- petedunnite (CaZnSi2O6) (C2/c): DFT (r2SCAN) volume per atom 11.1 Å³/atom [experiment: volume 11.10 Å³/atom (298 K, diffraction)]
- NbI3Br (C2/m): r2SCAN+D4 volume per atom 35.9 Å³/atom
- MoTeSe (P3m1): r2SCAN+rVV10 volume per atom 23.1 Å³/atom
- LiNiFe2O4 (P-1): r2SCAN+U volume per atom 9.4 Å³/atom